At the DFT-PBE level, Be15Zr6Co8 (Fm-3m, cubic) shows a lattice parameter along the a axis of 10.99 Å. Measurements on Be15Zr6Co8 (Fm-3m) find a = 11.1 Å (G phase, Mg6Cu16Si7 type).
According to DFT-r2SCAN, Ge3SiO8 (C2) (+1% biaxial strain in the (001) plane) has a volume of 15 Å³/atom.
At the SevenNet-l3i5+D3(BJ) (machine-learned potential) level, PbHg5S6 (Pm, monoclinic) shows a volume of 26 Å³/atom.
According to vdW-DF2, ordered Hf0.5Zr0.5O2 (P-4m2, tetragonal) (+3% uniaxial strain along [110]) has a volume of 12 Å³/atom.
According to PET-OMat-S (machine-learned potential), Ta3Al3C5 (P63/mmc) has a second-order elastic constant C44 of 151.2 GPa, a Poisson's ratio (Hill) of 0.246, a polycrystalline longitudinal sound velocity of 6.438 km/s, a transverse acoustic velocity vT in polycrystalline form of 3.735 km/s and a θD from the mean sound velocity of 550.1 K.
According to DFT-r2SCAN, bismuth antimonide (R3m, rhombohedral) has a lowest optical phonon frequency at Γ (imaginary shown as negative) of 100.6 cm-1.
According to PET-OMat-S (machine-learned potential), Ru2CoPdSi8 (R3m, rhombohedral) (at 6 GPa) has a volume of 14 Å³/atom.
At the DFT (LDA) level, LaIrGe3 (I4mm, tetragonal) (at 2 GPa) shows a density of states within about 0.2 eV of the Fermi energy of 0.304 states/eV per atom.
At the rVV10 level, BaSnO2 (P4mm, tetragonal) (on the lattice of PbSnO2) shows a lowest optical phonon frequency at Γ (imaginary shown as negative) of 119.5 cm-1.
At the DFT-PBEsol level, M-yttrium tantalate shows a calculated Eg^dir of 4.081 eV. Measurements on YTaO4 (C2/c) find a band gap of 5.0 eV (transmittance).
According to DFT-PBE, LiNbO3-type magnesium metasilicate (-1.5% uniaxial strain along [0001]) (remark: without LO-TO splitting) has a highest Γ-point phonon frequency of 821 cm-1. When unstrained MgSiO3 (R-3) is measured, the highest zone-centre phonon is 802 cm⁻¹ (powder, 293 K, Raman spectroscopy).
At the DFT-PBEsol level, skutterudite cobalt triantimonide shows a calculated bandgap energy of 0.3 eV. When it is measured, the band gap is 0.2 eV (skutterudite, approximate).